First-principles data

With HSE, we obtain for Be$_{2}$CrF$_{2}$O$_{4}$ [P31m, no. 157] a computed direct gap E$_{g}$^dir of 3.44 eV.
Calculations on CaGeLi$_{2}$O$_{4}$ [I$\bar{4}$2m, no. 121] with r²SCAN yield a computed direct gap E$_{g}$^dir of 5.14 eV.
With r2SCAN+U, we obtain for KFeO2 [Pbca] a computed direct gap E$_{g}$^dir of 3.64 eV.
Calculations on Br$_{2}$O$_{3}$Si$_{2}$ [Ccc2, no. 37] with r2SCAN+rVV10 yield a computed direct gap E$_{g}$^dir of 5.58 eV.
With r²SCAN, we obtain for Br$_{6}$Cl$_{2}$Li$_{6}$Pd [I4/mmm, no. 139] a computed direct gap E$_{g}$^dir of 0.89 eV.
With HSEsol, we obtain for GeTe [P213] a computed direct gap E$_{g}$^dir of 0.44 eV, a density ρ of 6.40 g/cm^3 and an energy above the convex hull of competing phases of 32 meV per atom. In experiments on GeTe (R3m), the density is 6.14 g/cm³.
Calculations on Br$_{5}$Cs$_{3}$Mg [I4/mcm, no. 140] with HSE yield a computed direct gap E$_{g}$^dir of 5.19 eV.
Calculations on CsHgO$_{3}$Y [Cmcm, no. 63] with HSE yield a computed direct gap E$_{g}$^dir of 3.88 eV.
With HSE, we obtain for Na$_{2}$O$_{3}$Ti [C2/c, no. 15] a computed direct gap E$_{g}$^dir of 5.52 eV.
Calculations on AgHgNaO$_{2}$ [I4mm, no. 107] with HSE yield a computed direct gap E$_{g}$^dir of 1.49 eV.
Calculations on monoclinic ClKO$_{3}$ [P2$_{1}$/m, no. 11] with HSE yield a computed direct gap E$_{g}$^dir of 7.18 eV. Experiment gives ClKO3 (P21/m) a band gap of 8.0 eV (reflection and photoemission yield spectra).
With r²SCAN, we obtain for orthorhombic CuDy₂O₄ [Cmce] (remark: 4f levels left out) a computed direct gap E$_{g}$^dir of 1.23 eV.